trigonal Mn2SeTe [P3m1], on the lattice of Cd2SeTe by r²SCAN => net spin moment 2.5 μB per atom
orthorhombic Nb2WVO8 [Cmmm] by AM05 (remark: not the ground state) => net spin moment 0.2 μB per atom
tetrataenite (NiFe), +3% uniaxial strain along [100], other dimensions held by r²SCAN (remark: not the ground state) => net spin moment 0.1 μB per atom; vs expt.: unstrained Fe0.5Ni0.5 (alloy, Fm-3m): saturation moment per atom = 1.65 μB (magnetisation)
orthorhombic UWB4 [Cmmm], +3% biaxial strain in the (001) plane by r²SCAN (remark: doubtful) => net spin moment 0.3 μB per atom
tetragonal LaFeO3 [P4/mbm] by r²SCAN => net spin moment 0.9 μB per atom; vs expt.: LaFeO3 (orthorhombic perovskite, Pnma): saturation moment per atom = 0.0088 μB (single crystal, in a saturating field, weak ferromagnetic moment of canted antiferromagnet, bulk)
tetragonal Mn2Pd3 [I4/mmm], spins up-up-down by r²SCAN => net spin moment 0.6 μB per atom
cubic TiCoPtAl [F-43m] by r²SCAN => net spin moment 0.5 μB per atom
trigonal V2Sn3S2Se8 [P3m1], on the lattice of Ta2Sn3S2Se8 by TASK => net spin moment 0.1 μB per atom
rhombohedral AsNi2GaO6 [R3], on the lattice of SbNi2GaO6 by GGA-PBEsol => net spin moment 0.0 μB per atom
Sr2CuF6 [Cmce] by PBEsol+U => net spin moment 0.1 μB per atom
trigonal Ag3RhCo6 [P3m1], on the lattice of Ir3RhCo6 by GGA-PBEsol => net spin moment 1.0 μB per atom
monoclinic Fe2Se3O12 [P21/c] by HISS (remark: not the ground state) => net spin moment 0.6 μB per atom
tetragonal Cs2FeBrF6 [I4/mmm], +1.2% uniaxial strain along [110] by HSE06 => net spin moment 0.5 μB per atom
tetragonal HfTa2Fe3 [P4/mmm] by r²SCAN => net spin moment 0.4 μB per atom
rhombohedral CsCrTe2 [R3m], at 1.5 GPa by HSE06 => net spin moment 0.8 μB per atom
double perovskite Ba2FeMoO6, -0.8% biaxial strain in the (110) plane by r²SCAN => net spin moment 0.4 μB per atom; vs expt.: unstrained Ba2FeMoO6 (Fm-3m): saturation moment per atom = 0.39 μB (powder, 5 K, SQUID magnetometry at 5 T)
rhombohedral NiZrO3 [R-3] by HSE06 => net spin moment 0.4 μB per atom
tetragonal RhCo3Ni2Ga6 [I4/mmm], -3% biaxial strain in the (110) plane by r²SCAN => net spin moment 0.3 μB per atom
trigonal Ba3SrFe2Se9 [P3m1], at 1.5 GPa by HSE06 (remark: not the ground state) => net spin moment 0.0 μB per atom
tetragonal Fe2B [I4/mcm] by GGA-PBEsol => net spin moment 1.1 μB per atom; vs expt.: saturation moment per atom = 1.27 μB (extrapolated to 0 K)
rhombohedral Sc3CrHf3N8 [R-3m] by r²SCAN => net spin moment 0.2 μB per atom
monoclinic NiLi2CuO4 [P2/m] by GGA-PBEsol => net spin moment 0.3 μB per atom
cubic Os2CoGe [F-43m] by TASK => net spin moment 0.9 μB per atom
tetragonal LiMnBi [P4/nmm] by r²SCAN (remark: not the ground state) => net spin moment 1.6 μB per atom
tetragonal Fe3Ni5 [P4/mmm], at 9 GPa by MS2 => net spin moment 1.4 μB per atom
HfVS4 [C2/m], on the lattice of HfSnS4 by LDA => net spin moment 0.2 μB per atom
tetragonal H4Pb2CuO4Cl2 [P4mm] by r²SCAN => net spin moment 0.1 μB per atom
Hf2Zr2CrN5 [Immm], spins ferromagnetic by HSE06 => net spin moment 0.3 μB per atom
orthorhombic TiAlO3 [Pnma], +3% uniaxial strain along [010] by HSE06 => net spin moment 0.2 μB per atom
tetragonal CaMnSb2 [P4/nmm], +3% biaxial strain in the (001) plane, other dimensions held by HSE06 => net spin moment 0.0 μB per atom
orthorhombic Ta2TiVO8 [Cmmm] by r²SCAN => net spin moment 0.2 μB per atom
rhombohedral CoWF6 [R-3] by r²SCAN => net spin moment 0.1 μB per atom